Ag2GeS3 (space group Cc), -1% biaxial strain in the (010) plane by LDA => calculated smallest direct gap 0.405 eV; vs observed: unstrained Ag2GeS3 (Cmc21): smallest direct gap 2.13 eV (powder, UV-vis diffuse reflectance)
ordered Mg0.6Zn0.4S (space group #160) by r2SCAN (remark: without LO-TO splitting) => top optical phonon 414 cm-1
GdNaSe2 (space group #166) by HSE06 => volume 26.3 Å³/atom
chromium silicon tritelluride (space group #148), +2.4% uniaxial strain along [1-100] by HISS => calculated band gap 0.89 eV; vs observed: unstrained CrSiTe3 (layered rhombohedral R-3): band gap 0.4 eV (single crystal, 300 K, UV-visible absorption)
ordered Sn0.25Si0.75 (space group #156) by r2SCAN => lattice constant a 4.025 Å, lattice constant c 6.689 Å, density 3.592 g/cm³, mean distance to the nearest neighbour 2.422 Å, shortest distance from Si to its first shell of neighbours 2.362 Å, longest distance from Si to its first shell of neighbours 2.607 Å
AlGaIn3N5 (space group #160), -3% biaxial strain in the (10-10) plane by PBEsol => energy relative to the unstrained cell 22.16 meV/atom, mean in-plane stress, positive in tension -8.799 GPa
YLa3B4S12 (space group #6) by DSH => calculated smallest direct gap 3.324 eV
Cd6Te5Se (space group #8) by LDA => calculated band gap 0.27 eV
Al2ZnCdLa (space group #119) by r2SCAN => resistivity from phonons at 300 K (in the basal plane) 13.37 μΩ cm, resistivity from phonons at 300 K (along c) 16.88 μΩ cm, electron-phonon coupling constant λ 0.256, electrons' mean free path at 300 K 14.53 nm
Ga5PAsSb3 (space group #160), +1.5% uniaxial strain along [11-20], other dimensions held by r2SCAN => energy relative to the unstrained cell 1.887 meV/atom, uniaxial stress, positive in tension 1.568 GPa
CrWV4 (space group #123) by PBEsol+DMFT => largest lasting moment of a d shell in the paramagnet 0.321 μB, largest instantaneous moment of a d shell 1.996 μB, mass enhancement of the quasiparticles 1.258
CuScSe2 (space group #166) by HISS => lowest optical phonon at the zone centre (negative if imaginary) 66.85 cm⁻¹
Hf4RuAl (space group I422) by PBEsol => density 12.20 g/cm³, mean distance to the nearest neighbour 2.749 Å, lattice constant a 6.580 Å, lattice constant c 5.293 Å, mean distance from the Ru site to its 2 nearest neighbours 2.647 Å
Rh7Ga (space group Fm-3m), +2.4% uniaxial strain along [001], other dimensions held by PET-MAD-S 1.6 (machine-learned potential) => lowest optical phonon at the zone centre (negative if imaginary) 75.67 cm⁻¹
Cs2SiAs2 (space group #72) by PET-OMAD-S+D3(BJ) (machine-learned potential) => energy of formation -0.51 eV/atom
RbGeO6I (space group #149) by MS0 => volume 15.8 Å³/atom